Calculated properties

At the rev-vdW-DF2 level, CuGe2Zn3O6 (P4mm) (at 6 gigapascals) shows a lattice parameter a of 3.810 angstrom, a lattice parameter c of 10.54 angstrom, a ρ_calc of 5.436 g/cm^3, a mean NN distance of 2.009 angstrom, a shortest O–neighbor distance in the first coordination shell of 1.937 angstrom and a largest O–ligand distance in the first coordination shell of 2.130 angstrom. At the PBE level, MoHfLi2O6 (C2) ((010)-plane biaxial strain: -1.6%) shows a lattice parameter a of 5.016 angstrom, a lattice constant b of 9.866 angstrom, a lattice parameter c of 5.045 angstrom, a ρ_calc of 5.205 g/cm^3, a mean NN distance of 1.949 angstrom and a shortest Hf–neighbor distance in the first coordination shell of 2.026 angstrom. At the PBEsol level, ordered CdSe0.2Te0.8 (R3m) shows a lattice parameter a of 4.542 angstrom, a lattice parameter c of 55.57 angstrom, a ρ_calc of 5.778 g/cm^3 and a mean NN distance of 2.760 angstrom. According to PBEsol, TiSi (Cmmm) ((010)-plane biaxial strain: -1.6%) has a lattice parameter a of 3.573 angstrom, a lattice constant b of 4.203 angstrom, a lattice parameter c of 3.725 angstrom, a ρ_calc of 4.509 g/cm^3, a mean NN distance of 2.581 angstrom and a shortest Si–neighbor distance in the first coordination shell of 2.581 angstrom. In experiments on unstrained TiSi (yeite, FeB type, Pnma), the density is 4.24 g/cm³ (single crystal, calculated from EBSD cell and empirical formula). At the LDA level, Be2MgP2 (P-3m1) (-2.4% axial strain in the [11-20] direction) shows a lattice parameter a of 3.594 angstrom, a lattice parameter c of 6.154 angstrom, a ρ_calc of 2.554 g/cm^3, a mean NN distance of 2.251 angstrom, a shortest Be–neighbor distance in the first coordination shell of 2.157 angstrom and a largest Be–ligand distance in the first coordination shell of 2.206 angstrom. Measurements on unstrained Be2MgP2 (P-3m1) find a = 3.65, c = 6.222 Å (Guinier X-ray powder diffraction). At the r2SCAN+rVV10 level, SnZnS2 (P4mm) (at 2 GPa) shows a lattice parameter a of 4.749 angstrom, a lattice parameter c of 11.65 angstrom, a ρ_calc of 4.707 g/cm^3 and a mean NN distance of 2.503 angstrom. At the PBE level, InCu2Ag3 (P-6m2) ((0001)-plane biaxial strain: +3%) shows a lattice parameter a of 3.055 angstrom, a lattice parameter c of 13.08 angstrom, a ρ_calc of 8.883 g/cm^3, a mean NN distance of 2.759 angstrom, a shortest In–neighbor distance in the first coordination shell of 2.776 angstrom and a largest In–ligand distance in the first coordination shell of 3.055 angstrom. According to PBE, NbTi6N7 (R-3m) has a lattice parameter a of 3.015 angstrom, a lattice parameter c of 52.03 angstrom, a ρ_calc of 5.814 g/cm^3, a mean NN distance of 2.129 angstrom, a shortest Ti–neighbor distance in the first coordination shell of 2.112 angstrom and a largest Ti–ligand distance in the first coordination shell of 2.129 angstrom. At the PBE+D3(BJ) level, ordered SnS1.5Se0.5 (P3m1) shows a lattice parameter a of 3.709 angstrom, a lattice parameter c of 23.48 angstrom, a ρ_calc of 4.899 g/cm^3 and a mean NN distance of 2.612 angstrom. According to rev-vdW-DF2, orthorhombic GeS has a lattice parameter a of 10.57 angstrom, a lattice constant b of 3.686 angstrom, a lattice parameter c of 4.277 angstrom, a ρ_calc of 4.174 g/cm^3 and a mean NN distance of 2.460 angstrom. Measurements on it find a = 10.481, b = 3.646, c = 4.299 Å (diffraction, on the paper's own axes) and a density of 4.2 g/cm³ (orthorhombic, B16 type). According to PBEsol, HgCs2F4 (I4/mmm) (at 2 gigapascals) has a lattice parameter a of 4.558 angstrom, a lattice parameter c of 14.15 angstrom, a ρ_calc of 6.127 g/cm^3 and a mean NN distance of 2.414 angstrom. Experimentally, HgCs2F4 (I4/mmm) at ambient pressure has a = 4.625 Å (single crystal, single-crystal diffraction). According to PBE, PrFe4Bi12 (Immm) has a lattice parameter a of 9.664 angstrom, a lattice constant b of 9.666 angstrom and a lattice parameter c of 9.688 angstrom. According to PBE, AgIrW2 (Pmm2) has a lattice parameter a of 2.784 angstrom, a lattice constant b of 4.534 angstrom, a lattice parameter c of 4.967 angstrom, a ρ_calc of 17.69 g/cm^3, a mean NN distance of 2.780 angstrom and a shortest Ir–neighbor distance in the first coordination shell of 2.784 angstrom. At the r2SCAN+D3(BJ) level, ordered Sn0.5Ge0.5S0.5Se1.5 (P3m1) ((0001)-plane biaxial strain: -0.8%) shows a lattice parameter a of 3.639 angstrom, a lattice parameter c of 12.31 angstrom, a ρ_calc of 5.415 g/cm^3, a mean NN distance of 2.583 angstrom, a shortest Se–neighbor distance in the first coordination shell of 2.567 angstrom and a largest Se–ligand distance in the first coordination shell of 2.659 angstrom. According to PBE+U, Li2CoVF7 (Imma) has a lattice parameter a of 7.638 angstrom, a lattice constant b of 10.29 angstrom and a lattice parameter c of 6.867 angstrom. At the r2SCAN level, Sn2SiGeO8 (Pmmm) shows a lattice parameter a of 3.002 angstrom, a lattice constant b of 6.398 angstrom, a lattice parameter c of 6.521 angstrom, a ρ_calc of 6.181 g/cm^3 and a mean NN distance of 1.901 angstrom. According to r2SCAN, hexagonal WSi2 (P6222) has a lattice parameter a of 4.582 angstrom, a lattice parameter c of 6.609 angstrom, a ρ_calc of 9.948 g/cm^3, a mean NN distance of 2.563 angstrom and a shortest interatomic distance involving W of 2.576 angstrom. When WSi2 (P6222) is measured, a = 4.614, c = 6.414 Å (CrSi2 type, hexagonal, 300 K) and the density is 10.12 g/cm³ (CrSi2 type (C40), X-ray density). According to PBEsol, TiWO5 (Pm) (-3.6% uniaxial strain along [001]) has a lattice parameter a of 6.195 angstrom, a lattice constant b of 3.708 angstrom, a lattice parameter c of 7.071 angstrom, a ρ_calc of 6.378 g/cm^3, a mean NN distance of 1.861 angstrom and a shortest W–neighbor distance in the first coordination shell of 1.778 angstrom. According to PBEsol, NbK3O8 (I-42m) ((110)-plane biaxial strain: +2%) has a lattice parameter a of 6.806 angstrom, a lattice parameter c of 7.920 angstrom, a ρ_calc of 3.064 g/cm^3, a mean NN distance of 1.828 angstrom, a shortest O–neighbor distance in the first coordination shell of 1.487 angstrom and a largest O–ligand distance in the first coordination shell of 1.489 angstrom. In the lab, unstrained NbK3O8 (I-42m) shows a = 6.803 Å (powder X-ray diffraction). At the PBEsol level, Co3RuGeSi3 (R3) ((0001)-plane biaxial strain: +0.75%) shows a lattice parameter a of 6.399 angstrom, a lattice parameter c of 7.878 angstrom, a ρ_calc of 7.753 g/cm^3, a mean NN distance of 2.328 angstrom, a shortest Si–neighbor distance in the first coordination shell of 2.315 angstrom and a largest Si–ligand distance in the first coordination shell of 2.887 angstrom. At the PBE level, VHf2 (P-3m1) (at 1 gigapascals) shows a lattice parameter a of 3.142 angstrom, a lattice parameter c of 13.80 angstrom, a ρ_calc of 11.49 g/cm^3, a mean NN distance of 2.803 angstrom and an average distance from the V site to its 12 nearest neighbors of 2.899 angstrom. According to PBE, ordered Hf0.2Zr0.8O2 (I4/m) has a lattice parameter a of 8.083 angstrom, a lattice parameter c of 5.112 angstrom, a ρ_calc of 6.994 g/cm^3, a mean NN distance of 2.210 angstrom, a shortest O–neighbor distance in the first coordination shell of 2.208 angstrom and a largest O–ligand distance in the first coordination shell of 2.217 angstrom. According to PBE, NiCoFe (I4mm) (at 8 gigapascals) has a lattice parameter a of 2.459 angstrom, a lattice parameter c of 10.68 angstrom, a ρ_calc of 8.925 g/cm^3, a mean NN distance of 2.457 angstrom, a shortest Fe–neighbor distance in the first coordination shell of 2.459 angstrom and a largest Fe–ligand distance in the first coordination shell of 2.507 angstrom. At the PBE level, ordered Hf0.5Zr0.5N (P-1) shows a lattice parameter a of 3.228 angstrom, a lattice constant b of 5.582 angstrom, a lattice parameter c of 5.607 angstrom, a ρ_calc of 10.39 g/cm^3 and a mean NN distance of 2.265 angstrom. At the PBE level, La2SSe2 (P-6m2) shows a lattice parameter a of 4.635 angstrom, a lattice parameter c of 9.438 angstrom, a ρ_calc of 4.425 g/cm^3, a mean NN distance of 2.923 angstrom, a shortest La–neighbor distance in the first coordination shell of 2.676 angstrom and a largest La–ligand distance in the first coordination shell of 3.149 angstrom. According to PBEsol, Ti4CN3 (C2/m) (-0.8% uniaxial strain along [100]) has a lattice parameter a of 9.840 angstrom, a lattice constant b of 2.993 angstrom, a lattice parameter c of 5.182 angstrom, a ρ_calc of 5.423 g/cm^3, a mean NN distance of 2.102 angstrom and a shortest C–neighbor distance in the first coordination shell of 2.099 angstrom. At the PBE level, ScInO3 (P63/mmc) shows a lattice parameter a of 3.466 angstrom, a lattice parameter c of 12.72 angstrom, a ρ_calc of 5.214 g/cm^3 and a mean NN distance of 2.106 angstrom. According to PBE, Al4PAs3 (Amm2) has a lattice parameter a of 4.017 angstrom, a lattice constant b of 8.031 angstrom, a lattice parameter c of 11.35 angstrom, a ρ_calc of 3.298 g/cm^3, a mean NN distance of 2.438 angstrom and a shortest Al–neighbor distance in the first coordination shell of 2.411 angstrom. According to PBE, inverse perovskite InLu3N has a lattice parameter a of 4.692 angstrom, a ρ_calc of 10.51 g/cm^3 and a mean NN distance of 2.540 angstrom. In the lab, it shows a = 4.672 Å (cubic). At the PBEsol level, GeSi2 (P-3m1) (+2.4% biaxial strain in the (0001) plane) shows a lattice parameter a of 3.987 angstrom, a lattice parameter c of 9.432 angstrom, a ρ_calc of 3.294 g/cm^3, a mean NN distance of 2.377 angstrom, a shortest Si–neighbor distance in the first coordination shell of 2.351 angstrom and a largest Si–ligand distance in the first coordination shell of 2.428 angstrom. At the PBE+U level, MnEuS2 (Pnma) shows a lattice parameter a of 7.014 angstrom, a lattice constant b of 3.975 angstrom and a lattice parameter c of 13.15 angstrom. At the PBE+D3(BJ) level, In3GaSe4 (P3m1) (-0.5% uniaxial strain along [1-100]) shows a lattice parameter a of 3.949 angstrom, a lattice parameter c of 16.62 angstrom, a ρ_calc of 5.385 g/cm^3, a mean NN distance of 2.613 angstrom, a shortest In–neighbor distance in the first coordination shell of 2.626 angstrom and a largest In–ligand distance in the first coordination shell of 2.789 angstrom.